First-principles data

- Ca4 Cl5 P1 (C2/m, No. 12): DFT-r2SCAN energy of formation -2.44 eV per atom
- V6CuPd (Pm-3): SevenNet-0 (machine-learned potential) longitudinal speed of sound in a polycrystal 5.770 km/s, transverse speed of sound in a polycrystal 2.497 km/s, elastic Debye temperature 352.1 K
- Cu1 O7 P2 Zn1 (P1, No. 1): DFT-r2SCAN volume 11.0 Å³ per atom
- SrCu2SiS3Se (P1): DFT-r2SCAN lattice constant a 5.959 Å, lattice constant b 5.993 Å, lattice constant c 6.203 Å, density 4.069 g/cm³, mean distance to the nearest neighbour 2.298 Å, shortest distance from Se to its first shell of neighbours 2.283 Å
- Nb6 Pt1 Ti1 (Pm$\bar{3}$, No. 200): DFT-r2SCAN resistivity at 300 K 108.7 μΩ cm
- B2 N1 P1 (P$\bar{4}$m2, No. 115), uniaxial [001] strain of +2%, laterally clamped: GFN1-xTB (tight binding) energy relative to the unstrained cell 4.964 meV/atom, uniaxial stress, positive in tension 8.875 GPa
- N4 Ta2 Ti1 V1 (P4mm, No. 99): DFT-HSE06 density of states within about 0.2 eV of the Fermi level 0.395 states/eV per atom
- Au2 Ga1 Pd1 (Fmmm, No. 69): DFT (LDA) (remark: doubtful: it includes the strain energy of another functional's geometry) energy of formation -0.29 eV per atom
- K1 O2 Tl1 (R$\bar{3}$m, No. 166): B3LYP calculated smallest direct gap 2.389 eV
- Cd2HgMgTe4 (Pmm2): HISS transverse speed of sound in a polycrystal 1.648 km/s, elastic Debye temperature 169.2 K
- In1 Ni1 Sc1 Zn1 (F$\bar{4}$3m, No. 216): DFT-r2SCAN energy of formation -0.39 eV per atom
- MgSiAsP (I212121): DFT-r2SCAN density 2.977 g/cm³, mean distance to the nearest neighbour 2.359 Å, lattice constant a 5.779 Å, lattice constant b 5.854 Å, lattice constant c 10.44 Å, mean distance from the Si site to its 4 nearest neighbours 2.306 Å
- Ba1 Ge2 Y1 Zn2 (P$\bar{3}$m1, No. 164): MACE-MPA-0 (machine-learned potential) elastic constant C44 33.66 GPa, Poisson's ratio (Hill average) 0.240, longitudinal speed of sound in a polycrystal 4.058 km/s, transverse speed of sound in a polycrystal 2.374 km/s, elastic Debye temperature 272.4 K
- BaMg2Sb2O8 (R-3): PET-OMat-S+D3(BJ) (machine-learned potential) volume 14.2 Å³ per atom
- Al1 As3 Ga3 Sb1 (R3m, No. 160), shear strain of +1.2% between the [0001] and [1$\bar{1}$00] directions: r2SCANh calculated band gap 0.79 eV
- Al1 As8 Ga1 In6 (R3m, No. 160): DFT-PBEsol shear modulus (Hill average) 28.71 GPa, Young's modulus (Hill average) 74.00 GPa, elastic constant C11 101.4 GPa, elastic constant C12 39.19 GPa, elastic constant C13 33.15 GPa, elastic constant C33 111.4 GPa
- CaZr2SO8 (Cmmm): DFT-PBEsol calculated band gap 1.38 eV
- C1 Ge2 Si4 Sn1 (Pm, No. 6), (001) biaxial strain, ε = +1%: DFT-PBEsol volume 19.6 Å³ per atom
- Mg7 S3 Se1 Te3 (R3m, No. 160): DFT-r2SCAN density 3.124 g/cm³, mean distance to the nearest neighbour 2.560 Å, lattice constant a 4.265 Å, lattice constant c 73.70 Å, mean distance from the Mg site to its 4 nearest neighbours 2.625 Å
- Hg1 S1 Se1 Zn1 (R3m, No. 160): DFT-r2SCAN mean lattice thermal conductivity at 300 K 2.134 W/(m K), lattice thermal conductivity across the c axis at 300 K 2.544 W/(m K), lattice thermal conductivity along the c axis at 300 K 1.314 W/(m K), mean lattice thermal conductivity at 300 K with a single isotope of each element 2.161 W/(m K)
- stannite Cu2HgSnTe4, shear strain of +2.25% between the [110] and [001] directions: MACE-MPA-0 (machine-learned potential) energy relative to the unstrained cell 1.066 meV/atom, shear stress 0.485 GPa
- Al3 Cu3 Nb1 Ta1 (P4mm, No. 99): DFT-HSE06 volume 14.8 Å³ per atom
- body-centered cubic Mo, (110)-plane biaxial strain: +1.6%, cell clamped out of plane: WC density of states within about 0.2 eV of the Fermi level 0.646 states/eV per atom, mean Fermi velocity 7.531 10⁵ m/s, Drude plasma energy (mean over directions) 8.315 eV, resistivity times mean free path, ρλ (mean over directions) 6.281 10⁻¹⁶ Ω m² [observed: Mo (Im-3m): product of resistivity and mean free path = 7.7 10⁻¹⁶ Ω m² (film, 295 K, by Fuchs' model, Fuchs-Sondheimer fit of resistivity against thickness); unstrained Mo (Im-3m): plasma energy = 7.2 eV (295 K, Drude fit)]
- Ba2HfSe4 (I4/mmm): WC (remark: doubtful: it includes the strain energy of another functional's geometry) energy of formation -1.76 eV per atom
- Hg2 In2 Sr1 (I4/mmm, No. 139): MACE-MPA-0 (machine-learned potential) volume 28.6 Å³ per atom
- Co2 Nb1 Zn1 (Fm$\bar{3}$m, No. 225): DFT-PBEsol net moment 0.24 μB per atom
- AlAsO4 (Cmcm): DFT-r2SCAN calculated band gap 3.69 eV
- Cd4 Mg1 Se5 Te1 Zn1 (Cm, No. 8): DFT-HSE06 shortest distance from Se to its first shell of neighbours 2.487 Å, longest distance from Se to its first shell of neighbours 2.689 Å
- rhombohedral InSe, shear strain of +2.25% between the [1$\bar{1}$00] and [11$\bar{2}$0] directions: r2SCAN+rVV10 energy relative to the unstrained cell 1.110 meV/atom, shear stress 0.536 GPa
- NaAg4Br5 (I4/mmm), +1.6% biaxial strain in the (001) plane: vdW-DF-C09 calculated smallest direct gap 2.236 eV
- Ca1 Si1 Zn1 (I4$_1$md, No. 109): DFT (LDA) volume 19.9 Å³ per atom
- Zr4LiCu (Cmmm): DFT-r2SCAN energy of formation 0.00 eV per atom